Computed values

KNa3In4Te8 [#89] was studied in DFT-PBEsol, where its E_form equals -0.58 eV atom⁻¹.

Within DFT (LDA), SiGe [#38] (remark: doubtful: it includes the strain energy of another functional's geometry) is found to have an E_form of 0.03 eV atom⁻¹.

PdPtSTe [#160] was studied in optB88-vdW, where its E_form equals -0.24 eV atom⁻¹.

Ga2PSb [#156] was studied in SevenNet-0 (machine-learned potential), where its E_form equals -0.22 eV atom⁻¹.

Cd3F2Br2Cl2 [Fmmm] was studied in PBEsol+D3(BJ), where its E_form equals -1.32 eV atom⁻¹.

Within rVV10, Ti3Ta3Al2C4 [#156] (remark: doubtful: it includes the strain energy of another functional's geometry) is found to have an E_form of -0.69 eV atom⁻¹.

Within DFT-PBE, AuGaGeTe3Se [#1] is found to have an E_form of -0.20 eV atom⁻¹.

When CuInTe2 (I-42d) is measured, the formation enthalpy is -107.1 kJ/mol. chalcopyrite copper indium telluride was studied in SevenNet-l3i5 (machine-learned potential), where its E_form equals -0.29 eV atom⁻¹.

Within DFT-r2SCAN, Pt3TeSe5 [#156] (remark: doubtful: it includes the strain energy of another functional's geometry) is found to have an E_form of -0.43 eV atom⁻¹.

In2PBr [#31] was studied in PBEsol+D3(BJ), where its E_form equals -0.33 eV atom⁻¹.

In experiments on K3Sb (P63/mmc), the formation enthalpy is -180 kJ/mol (298 K, thermochemical tables). potassium antimonide (K3Sb) [#194] was studied in DFT (LDA), where its E_form equals -0.46 eV atom⁻¹.

A sheet of HfO2 [P-3m1] (1 layer) was studied in DFT (LDA), where its E_form equals -3.56 eV atom⁻¹.

Within PBEsol+D3(BJ), SiGeO4 [#186] (remark: doubtful: it includes the strain energy of another functional's geometry) is found to have an E_form of -1.94 eV atom⁻¹.

InGaAl4As6 [C222] was studied in DFT-PBEsol, where its E_form equals -0.37 eV atom⁻¹.

Within SCAN, Ga2Al2As3P [#6] (remark: doubtful: it includes the strain energy of another functional's geometry) is found to have an E_form of -0.52 eV atom⁻¹.

LaYNb2O8 [#5] was studied in DFT (LDA), where its E_form equals -3.56 eV atom⁻¹.